Computed values

PBEsol run on Co3CuAl2 [P3m1], at 6 GPa finished: average DOS within approximately ±0.2 eV of the Fermi level = 0.961 states/eV per atom, spin polarization near the Fermi level = -44.95 %, maximum site-projected spin moment = 1.287 μB
SG4 run on Cu9In2Ge [I4/mmm], I4/mmm order with 56% unlike pairs (remark: doubtful) finished: average DOS within approximately ±0.4 eV of the Fermi level = 0.278 states/eV per atom
LDA run on orthorhombic PbZn2O3 [No. 71], lattice parameters set to BaZn2O3 values finished: Debye temperature derived from elastic moduli = 346.7 K
MACE-MPA-0 (machine-learned potential) run on orthorhombic AgCNSe [No. 58] finished: volume = 23.7 Å³ per atom
r2SCAN run on tetragonal Ac2HfN2S2 [No. 139], uniaxially strained by +1.5% along [001] finished: calculated energy band gap = 1.37 eV
HSE06 run on tetragonal Cs2MnF2Br4 [No. 139] finished: net spin moment = 0.33 Bohr magnetons per atom
r2SCAN run on orthorhombic NbMoTi2O8 [No. 21], (001) plane strained biaxially by -4.5%, remaining dimensions unchanged (remark: doubtful: the average over energy may be far from the value at the Fermi level itself, and can even change the other way) finished: average DOS within approximately ±0.4 eV of the Fermi level = 0.236 states/eV per atom
SCAN+rVV10 run on TiN [Pm-3m] finished: volume = 11.5 Å³ per atom; vs experimental value: TiN (Fm-3m): volume = 9.51 Å³/atom (diffraction)
r2SCAN run on monoclinic Hf2ZrScNb4 [No. 8] finished: density = 8.806 g/cm3, nearest-neighbor distance averaged over all atoms = 2.688 Å, length of lattice vector a = 10.07 Å, cell length b = 5.066 Å, unit-cell parameter c = 19.21 Å, conventional-cell β = 92.98 degrees
rVV10 run on monoclinic Cu3Al2GaSe6 [No. 5] finished: Hill shear modulus = 13.74 GPa, polycrystalline Young's modulus (Hill) = 35.56 GPa, VRH Poisson's ratio = 0.293
HSE06+D3 run on C2H10BN [P21/c], at 3 GPa finished: length of lattice vector a = 6.554 Å, cell length b = 5.340 Å, unit-cell parameter c = 11.12 Å, density = 1.036 g/cm3, nearest-neighbor distance averaged over all atoms = 1.112 Å, smallest first-neighbour distance of carbon = 1.083 Å; vs experimental value: C2H10BN (P21/c): a = 7.045, b = 5.837, c = 12.233 Å (single crystal, 150 K, single-crystal X-ray diffraction, on the paper's own axes)
LDA run on orthorhombic Sr2Os4GeP3 [No. 38] finished: average DOS within approximately ±0.2 eV of the Fermi level = 0.395 states/eV per atom
rMS-RPBEl run on K2NiF4-type Ca2SiO4, under an applied pressure of 4 GPa finished: volume = 10.8 Å³ per atom; vs experimental value: Ca2SiO4 (P21/c) at ambient pressure: volume = 12.24 Å³/atom (diffraction)
r2SCAN run on monoclinic Cd3Zn2Se3Te2 [No. 8], uniaxially strained by -2.25% along [100] (remark: doubtful) finished: hole effective mass (harmonic mean over directions) = 0.437 mₑ
PBEsol run on tetragonal CaCoAuSi2 [No. 119] finished: average DOS within approximately ±0.2 eV of the Fermi level = 0.574 states/eV per atom, spin polarization near the Fermi level = -10.19 %, Hill shear modulus = 58.75 GPa, polycrystalline Young's modulus (Hill) = 150.5 GPa, elastic constant C11 = 177.8 GPa, elastic constant C12 = 60.81 GPa
HSE06 run on HfZrSi4C6 [Cm], -1% biaxial strain in the (001) plane finished: length of lattice vector a = 5.510 Å, cell length b = 9.779 Å, unit-cell parameter c = 5.636 Å, density = 5.284 g/cm3, nearest-neighbor distance averaged over all atoms = 1.918 Å, smallest first-neighbour distance of hafnium = 2.111 Å
HSE06 run on trigonal RbFeO6I [No. 149], under an applied pressure of 5 GPa finished: maximum site-projected spin moment = 1.920 μB, median optical transition energy = 8.820 eV
PET-OMAD-S (machine-learned potential) run on monoclinic NbHfPt2Te8 [No. 12] (remark: doubtful: it includes the strain energy of another functional's geometry) finished: ΔEf = -0.46 eV per atom
mBEEF run on ScHf3C2Se2 [P3m1] finished: volume = 15.7 Å³ per atom
HSE06 run on tetragonal RaAgSF [No. 129], uniaxially strained by +1.5% along [001] finished: average electron effective mass = 0.30 mₑ
LDA run on TiAl3-type VPt3 finished: average DOS within approximately ±0.2 eV of the Fermi level = 0.953 states/eV per atom, average Fermi velocity = 3.032 10⁵ m/s, spin polarization near the Fermi level = 25.71 %, maximum site-projected spin moment = 0.502 μB; vs experimental value: VPt3 (phase not stated): ordered moment = 1 μB (for V, 1.7 K, atomically ordered)
r2SCAN run on cubic CaGeSe2 [No. 227] finished: average electron effective mass = 0.29 mₑ
PBEsol+DMFT run on TaVSi6C8 [Pm], -1.5% uniaxial strain along [100] finished: largest persistent d-electron local moment in the paramagnet = 0.399 μB, maximum instantaneous local moment of a d shell = 1.734 μB, m*/m_band = 1.197
MACE-MPA-0 (machine-learned potential) run on rhombohedral Tl4MnSnF12 [No. 166] finished: volume = 19.8 Å³ per atom